[PBE] PtSeTe in P-3m1, neutral selenium on the tellurium site (Se_Te), 24-site supercell: average DOS within approximately ±0.4 eV of the Fermi level = 0.366 states/eV per atom
[PBEsol] Y2Si3N4O3 in P-421m: calculated min. direct gap = 3.382 eV
[EAM (force field)] Mg2Cu intermetallic in Fddd, (010) facet, 8.9 Å thick: surface formation energy = 0.7 J/m^2
[LDA] Sn3SSe5 in P31m, neutral H interstitial, 27-atom cell, from the pure elements (remark: doubtful: it includes the strain energy of another functional's geometry): E_form = 0.1 eV
[r²SCAN+D3(BJ)] LiH2N in C2, neutral vacant hydrogen site (Va_H) (site 2 of 2), relative to the pure elements, supercell of 32 atoms (remark: doubtful: it includes the strain energy of another functional's geometry): E_form = 2.3 eV
[r²SCAN] SrCaPBr, (110) film, about 9 Å thick (on the ordered crystal's own axes), with Mg for the outermost Ca: WF = 3.8 eV
[PBEsol] C49 TiSi2 in Cmcm, neutral Si vacancy (8-fold site), 30-atom cell, Si-rich: E_form = 1.6 eV
[r²SCAN] rock-salt PbSe, (001) facet, 12.4 Å thick: E_vac − E_VBM = 4.6 eV
[PBE] indium aluminum arsenide InAl2As3 in P3m1: lattice parameter along the a axis = 4.155 angstrom, c-axis length = 10.20 angstrom, theoretical density = 4.287 g/cm3, average distance from each atom to its closest neighbor = 2.507 angstrom, minimum interatomic distance = 2.469 angstrom
[PBEsol] niobium titanium oxide NbTi3O8 in Cmmm, neutral hydrogen interstitial (H_i), relative to the pure elements, supercell of 24 atoms: E_form = 0.5 eV
[PBEsol] CoCu3 in C2/c, (001) surface, 3.5 Å film: average DOS within approximately ±0.2 eV of the Fermi level = 0.918 states/eV per atom, spin polarisation of the electronic states near the Fermi level = -69.90 %, highest spin moment of any atom = 1.722 Bohr magnetons
[PBE] L12 PtAu3 in Pm-3m, neutral vacant gold site (Va_Au), 32-site supercell: average DOS within approximately ±0.4 eV of the Fermi level = 0.469 states/eV per atom
[PBEsol] NiCuSe2S2 in P2/m, (110) facet, 11.6 Å thick: surface formation energy = 0.3 J/m^2
[PBEsol] WSSe, substitutional phosphorus on the selenium site (P_Se) in a sheet, sublattice concentration 1/12 (remark: doubtful): energy of substitution = 1.4 eV
[LDA] ordered AlP0.5As0.5 in R3m, (11-20) facet, 9.9 Å thick: calculated E_g = 0.8 eV
[r²SCAN] HfNbMo2Co4Si4 in Pm (remark: doubtful: the average over energy may be far from the value at the Fermi level itself, and can even change the other way): average DOS within approximately ±0.4 eV of the Fermi level = 0.561 states/eV per atom
[AM05] CuRh2N2Cl2 in R3m, neutral copper on the rhodium site (Cu_Rh) (site 2 of 2), 28-site supercell: average DOS within approximately ±0.4 eV of the Fermi level = 0.504 states/eV per atom
[PBE] ordered Mg0.5Zn0.5O in R-3m, (11-20) facet, 6.0 Å thick: electron affinity χ = 3.3 eV
[PBE] baddeleyite-type HfO2, neutral native hafnium interstitial (Hf_i), 24-site supercell: maximum change in position of a host atom = 0.275 angstrom
[HSE06@PBE] CdTeMoO6 in P-421m, sheet, 1 layer: E_vac − E_VBM = 8.9 eV
[mBJ] Hg2SiO4 in Fddd, Sb substituting for Si, 1 in 4 (remark: doubtful): total magnetic moment per cell = 0.285 Bohr magnetons, highest spin moment of any atom = 0.021 Bohr magnetons
[PBEsol] BiSeI in Pnma: cell volume per atom = 32 Å³ per atom; vs experimental value: volume 32.34 Å³/atom (293 K, diffraction)
[PBE] Ti2PtPdSi2 in Pmn21: lattice parameter along the a axis = 3.806 angstrom, length of lattice vector b = 6.361 angstrom, c-axis length = 7.411 angstrom
[WC] Sc2TiSiO7 in Cm, (010) facet, 8.7 Å thick: calculated min. direct gap = 3.905 eV